{"formula": "Li5Co2Cr3O10", "sg": "P-1", "xc": "DFT-PBE", "density [g/cc]": 4.53, "formation energy with respect to competing phases [meV per atom]": 33, "atomization energy per atom [eV per atom]": 4.91}
{"formula": "K4Te2(CO3)", "sg": "P-6m2", "xc": "DFT-r2SCAN", "net magnetization [μB/atom]": 0.00}
{"formula": "NaLuHgF6", "sg": "P-3, #147", "xc": "PBE0", "calculated bandgap [eV]": 6.16}
{"formula": "BaTe2O7", "sg": "Imma", "xc": "DFT-r2SCAN", "volume per atom [A^3/atom]": 15.5}
{"formula": "YMnAs2", "sg": "P2_1/m, #11", "xc": "DFT-r2SCAN", "density [g/cc]": 6.18, "formation energy with respect to competing phases [meV per atom]": 137, "atomization energy per atom [eV per atom]": 4.27, "density of states at the Fermi level [per eV per atom]": 0.29}
{"formula": "Tl2Cd3(CN2)4", "sg": "C2/m, #12", "xc": "r2SCAN+rVV10", "density [g/cc]": 5.79, "formation energy with respect to competing phases [meV per atom]": 29, "atomization energy per atom [eV per atom]": 4.59}
{"formula": "AgBi3S5", "sg": "C2/m, #12", "observed": "volume = 24.46 Å³/atom (diffraction)", "xc": "r2SCAN+D4", "volume per atom [A^3/atom]": 24.6}
{"formula": "VTcF6", "sg": "R-3, #148", "xc": "HSE06+D3", "calculated bandgap [eV]": 1.63}
{"formula": "Cs12Cr5O16F7", "sg": "R3", "xc": "r2SCAN+U", "calculated bandgap [eV]": 2.71}
{"formula": "Cs2Mn3Te4", "sg": "C222, #21", "xc": "r2SCAN+rVV10", "density [g/cc]": 5.03, "formation energy with respect to competing phases [meV per atom]": 6, "atomization energy per atom [eV per atom]": 3.39}
{"formula": "B2 NdZn", "xc": "DFT-r2SCAN", "shear modulus [GPa]": 29, "E [GPa]": 75}
{"formula": "MnZnGe2As4", "sg": "Pmc2_1, #26", "xc": "DFT-r2SCAN", "density [g/cc]": 5.11, "atomization energy per atom [eV per atom]": 3.18}